According to MACE-MPA-0 (machine-learned potential), C49 TiSi2 in Cmcm (+1% uniaxial strain along [010]) has a cell volume per atom of 14 Å^3/atom. In experiments on unstrained TiSi2 (Fddd), the volume is 14.14 Å³/atom (diffraction).

According to r2SCAN, PdRu3 in Pm-3m (remark: without LO-TO splitting) has a maximum zone-center phonon frequency (no LO-TO splitting) of 211 cm^-1.

At the PBEsol level, ordered W0.125Mo0.875 in P2/m, no. 10 shows a cell volume per atom of 15 Å^3/atom.

At the PBEsol level, the zirconium tungsten hafnium carbide ZrWHfC3 in P3m1, no. 156 (on the lattice of ZrWTaC3) shows a calculated bandgap of 0.0 eV.

At the PBE+D3(BJ) level, beta-InSe (at 1 GPa) shows a frequency of the lowest Γ-point optical mode (negative values denote imaginary frequencies) of 21.04 cm^-1.

At the PET-OMat-S (machine-learned potential) level, the potassium tin arsenide KSnAs in P63mc, no. 186 shows a formation enthalpy of -0.4 eV atom⁻¹.

At the PBE level, the lutetium gallium niobium oxide Lu4GaNbO10 in Cc, no. 9 (remark: doubtful) shows a directionally averaged hole effective mass (harmonic mean) of 6.079 m₀.

At the PBEsol level, Fe2Au3Ni3 in Pmmm shows a N(E) within ~0.2 eV of E_F of 1.248 states/eV per atom, a degree of spin polarisation around E_F of -74.61 % and a maximum local spin moment of 2.945 μB.

According to PBE, zinc-blende GaSb in F-43m has a Poisson's ratio (Voigt–Reuss–Hill average) of 0.228, an empirically estimated Vickers hardness of 4.390 GPa, a polycrystalline longitudinal sound velocity of 3.971 km s⁻¹, a transverse sound velocity v_t of the polycrystalline aggregate of 2.356 km s⁻¹ and an elastic-constant Debye temperature T_D of 249.0 K. In the lab, it shows a Poisson's ratio of 0.31 (zincblende), a microindentation hardness of 4.6 GPa (zinc blende, 20 g load, PMT-3 microhardness tester), a longitudinal speed of sound of 4.3 km/s, a transverse speed of sound of 2.52 km/s and a Debye temperature of 266 K.

According to PW91, orthorhombic InS (remark: doubtful: it relaxed to a cell whose proportions differ from the given one's by over 8%) has a cell volume per atom of 26 Å^3/atom. Experiment gives it a volume of 23.29 Å³/atom (diffraction).

According to SevenNet-l3i5+D3(BJ) (machine-learned potential), ordered Si0.5Ge2.5N4 in Pm, no. 6 (-0.8% biaxial strain in the (001) plane) has a cell volume per atom of 12 Å^3/atom.

At the r2SCAN level, IrAl2 in P4/mmm shows a N(E) within ~0.2 eV of E_F of 0.270 states/eV per atom and an average electron speed at the Fermi level of 9.742 10⁵ m/s.

At the SevenNet-0 (machine-learned potential) level, the magnesium cadmium zinc sulfide MgCd2ZnS4 in Pmmm, no. 47 shows a formation enthalpy of -0.7 eV atom⁻¹.

At the GFN1-xTB (tight binding) level, B6N5As in R32, no. 155 shows a cell volume per atom of 10 Å^3/atom.

At the PBE+D3(BJ) level, Zn3Pb5O8 in P4mm shows a cell volume per atom of 18 Å^3/atom.

At the PBE level, ordered AlAs0.5Sb0.5 in R3m, no. 160 (+0.75% biaxial strain in the (0001) plane) shows an a of 4.261 Å, a cell length c of 20.70 Å, a density ρ of 3.837 g/cm3, an average nearest-neighbor distance of 2.549 Å, a shortest center-to-vertex distance in the Sb coordination polyhedron of 2.647 Å and a maximum distance from Sb to its first-shell neighbors of 2.691 Å.

According to r2SCAN, B2 W0.5Mo0.5 has a N(E) within ~0.2 eV of E_F of 0.515 states/eV per atom.

At the PBEsol level, the lanthanum yttrium oxide LaYO3 in P3m1, no. 156 shows an ε(0) of 22. In experiments on LaYO3 (Pnma), the static permittivity is 29 (film, La2O3 and Y2O3 combined 1:1).

According to PBE0@PBE, the indium aluminum nitride InAl2N3 in P3m1, no. 156 (-3% biaxial strain in the (0001) plane) has a calculated bandgap of 2.8 eV.

At the LDA level, Li3Cd intermetallic in Fm-3m, no. 225 (remark: without LO-TO splitting) shows a maximum zone-center phonon frequency (no LO-TO splitting) of 368 cm^-1.

According to PET-MAD-S 1.6 (machine-learned potential), MoGeSi in Cmcm, no. 63 (-1% biaxial strain in the (010) plane) has a cell volume per atom of 14 Å^3/atom.

At the PBE level, Sn in Immm, no. 71 (at 1 GPa) shows a cell volume per atom of 27 Å^3/atom. When Sn (I41/amd) at ambient pressure is measured, the volume is 27.05 Å³/atom (diffraction).

At the SevenNet-0+D3(BJ) (machine-learned potential) level, the zinc tin phosphide ZnSnP2 in Fdd2, no. 43 (I-42d order) shows a cell volume per atom of 22 Å^3/atom.

According to PBEsol, β-cristobalite SiO2 in Fd-3m, no. 227 (at 3 GPa) has a cell volume per atom of 17 Å^3/atom. In experiments on SiO2 (Fd-3m) at ambient pressure, the volume is 15.04 Å³/atom (diffraction).